Simulation summary

We ran GFN1-xTB (tight binding) on ordered In0.5Ga0.25Al0.25P (P-4m2, #115) and found that its bulk modulus is 72 GPa.

We ran DFT-PBE on zinc-blende NbN (F-43m) and found that its bulk modulus is 228 GPa. When NbN (hexagonal epsilon, P63/mmc) is measured, the bulk modulus is 373 GPa (ceramic, 300 K, ultrasonic measurements).

We ran PET-OMat-S+D3(BJ) (machine-learned potential) on monoclinic InSe (C2/m) and found that its bulk modulus is 26 GPa. When InSe (C2/m) is measured, the bulk modulus is 44 GPa (equation-of-state fit).

When ordered Ba0.5Sr0.5ZrO3 (Pmm2, #25) is calculated with SevenNet-l3i5 (machine-learned potential), the bulk modulus is 141 GPa.

We ran GFN1-xTB (tight binding) on Ga5P3As2 (R3m) and found that its bulk modulus is 64 GPa.

We ran DFT-PBEsol on ordered Mg0.4Zn0.6O (Imm2, #44) and found that its bulk modulus is 135 GPa.

We ran GFN1-xTB (tight binding) on rock-salt InN (Fm-3m) and found that its bulk modulus is 126 GPa. Measurements on InN (Fm-3m) find a bulk modulus of 170 GPa (rocksalt).

We ran SevenNet-l3i5 (machine-learned potential) on ZrO2 (C2/m) and found that its bulk modulus is 155 GPa. Experiment gives ZrO2 (ZrO2 type, 7-coordinated, P21/c) a bulk modulus of 210 GPa.

When SnTiPb2O6 (I4mm, #107) is calculated with MACE-MPA-0 (machine-learned potential), the bulk modulus is 76 GPa.

When BaNa4S2Br2 (P4/mmm, #123) is calculated with DFT-PBEsol (remark: doubtful: the cell is unstable against strain in DFT), the bulk modulus is 22 GPa.

We ran MACE-MPA-0 (machine-learned potential) on CsYOS (Pmm2) and found that its bulk modulus is 39 GPa.

We ran PET-MAD-S 1.6 (machine-learned potential) on tungsten phosphide (I4_1md, #109) and found that its bulk modulus is 253 GPa.

When zinc-blende ZnSe is calculated with PBEsol+U, the bulk modulus is 66 GPa. When it is measured, the bulk modulus is 62.4 GPa (zincblende).

We ran PET-OMAD-S (machine-learned potential) on PdSi4 (Ccce, #68) and found that its bulk modulus is 129 GPa.

When ScYN2 (P4/mmm, #123) is calculated with MACE-MPA-0 (machine-learned potential), the bulk modulus is 184 GPa.

We ran MACE-MPA-0 (machine-learned potential) on CsCl-type HgCa (Pm-3m, #221) and found that its bulk modulus is 31 GPa.